formula; symmetry; functional; volume [Å³/atom]; experimental value
monoclinic LaGaSe2; Pm; r²SCAN+rVV10; 24.6; -
tetragonal Hg3BeSe4; I-42m; r²SCAN; 25.8; -
tetragonal ordered Hg0.5Cd0.5Se; P-4m2; r²SCAN+rVV10; 28.7; -
triclinic NiIn24Si11S36; P1; r²SCAN+rVV10; 24.7; -
tetragonal Ba16Hf7RuO32; P4/mmm; PBE0; 16.5; -
Sc2ZnGe2; P4/mbm; r²SCAN; 18.1; -
ZnTiN2; I-42d; r²SCAN; 11.9; -
trigonal ordered Mg0.2Zn0.8Te; P3m1; HSE; 30.0; -
monoclinic Rb2Zn3O4; C2/c; r²SCAN; 15.5; -
cubic Nb6RuZn; Pm-3; r²SCAN; 17.0; -
orthorhombic NdHoZr2O7; Imma; r²SCAN; 13.5; -
tetragonal AgHg2GaTe4; I-42m; r²SCAN+rVV10; 32.4; -
Sc4AsTe3; Cmmm; r²SCAN+rVV10; 24.1; -
monoclinic Mg4VO5; C2/m; r²SCAN+U; 9.5; -
NdNiO3; Pnma; r²SCAN; 11.0; volume 11.03 Å³/atom (diffraction)
tetragonal YbAu4; I4/m; r²SCAN+rVV10; 18.6; volume 18.13 Å³/atom (diffraction)